Simulation summary

PBE+D3(BJ) predicts that orthorhombic ordered W₀.₂₅Mo₀.₇₅S₂ in Pmm2, orthorhombic (remark: without LO-TO splitting) has a highest phonon wavenumber at q = 0 (without LO–TO splitting) of 467 1/cm.
PBE gives MgZnO2 in R-3m (on the lattice of MgMnO2) a calculated E_g^dir of 2.346 eV. As measured, MgZnO2 (alloy, P63mc) has a band gap of 4.5 eV (film).
rSCAN predicts that NaCl-type tin monotelluride has a volume per atom of 32 Å³/atom. When SnTe (Fm-3m) is measured, the volume is 31.11 Å³/atom (diffraction).
PBEsol gives AlB2-type yttrium diboride (-1% isotropic strain within the (0001) plane) a density of states within about 0.2 eV of the Fermi energy of 0.341 states/eV per atom and a mean Fermi velocity ⟨v_F⟩ of 5.987 10⁵ m/s.
SevenNet-l3i5 (machine-learned potential) gives hcp elemental rubidium a ΔE relative to I41/amd of 0.000 meV/atom.
GLLB-SC gives M'-yttrium orthotantalate (-2.25% isotropic strain within the (001) plane) a calculated E_g^dir of 6.983 eV. Experiment gives unstrained YTaO4 (C2/c) a band gap of 5.0 eV (transmittance).
PBE gives tetragonal LaCuCoSn₂ in P4/nmm, tetragonal a net magnetization of 0.0 μB per atom.
PBE+D3(BJ) predicts that Pb2In in I4/mmm has a volume per atom of 30 Å³/atom.
r2SCAN gives monoclinic Ga₂B₃N₃P₂ in Cm, monoclinic a hole eff. mass (directional harmonic avg.) of 0.364 m0.
PBE gives cubic PbVO₃ in Pm3̄m, cubic a net magnetization of 0.1 μB per atom.
r²SCAN+rVV10 gives tetragonal FeZnTe₂ in P4̄m2, tetragonal a maximum spin magnetic moment on a single atom of 3.095 Bohr magnetons.
PBE predicts that rhombohedral NiAg in R3̄m, rhombohedral has a formation energy per atom of 0.3 eV/atom.